Computed values

Crystal & Symmetry & Theory & Result & lab value \\
\hline
Ti2RuAl & Fm-3m & DFT-PBEsol & lowest optical phonon at the zone centre (negative if imaginary) 140.9 cm⁻¹ & - \\
rock-salt InN & Fm$\bar{3}$m & DFT-PBEsol & bulk modulus 179 GPa & bulk modulus = 170 GPa \\
Ag$_{2}$CuAl & I$\bar{4}$m2 & DFT-r2SCAN & resistivity times mean free path, ρλ (along c) 10.01 10⁻¹⁶ Ω m² & - \\
NaCl-type BaO & - & DFT-PBEsol & bulk modulus 78 GPa & bulk modulus = 69 GPa (NaCl type) \\